Simulation summary

* MoWN2 in P-3m1, 1 + 1 superlattice: PBE average volume per atom 10.1 Å³/atom
* PdNiGeSi in No. 25: SevenNet-0 (machine-learned potential) average volume per atom 13.8 Å³/atom
* Gd$_{2}$LaYO$_{6}$ in No. 156, 2/2 superlattice: PBEsol average volume per atom 14.2 Å³/atom
* 2H-InAs: SevenNet-0 (machine-learned potential) average volume per atom 29.6 Å³/atom [lab value: InAs (F-43m): volume = 27.79 Å³/atom (diffraction)]
* ordered CoNiSi$_{0.5}$Ge$_{1.5}$ in No. 6, 1/1 superlattice: MACE-MPA-0 (machine-learned potential) average volume per atom 13.0 Å³/atom
* ordered Hf$_{0.5}$Ti$_{0.5}$GeSi in No. 3, 2/2 superlattice: PET-OMat-S (machine-learned potential) average volume per atom 16.2 Å³/atom
* Al2AsP in P3m1, 3 + 3 superlattice: GFN1-xTB (tight binding) average volume per atom 21.5 Å³/atom
* rutile SnO$_{2}$: PBEsol+U average volume per atom 12.1 Å³/atom [lab value: volume = 11.92 Å³/atom (diffraction)]
* ordered AlSb$_{0.5}$As$_{0.5}$ in No. 115, 2/2 superlattice: LDA average volume per atom 25.2 Å³/atom
* YSc2N3 in P-3m1: MACE-MPA-0 (machine-learned potential) average volume per atom 12.6 Å³/atom
* CaPbCl$_{4}$ in No. 166, 1/1 superlattice: revPBE average volume per atom 28.5 Å³/atom
* ordered NaBiS$_{1.5}$Te$_{0.5}$ in No. 8: PBE average volume per atom 26.7 Å³/atom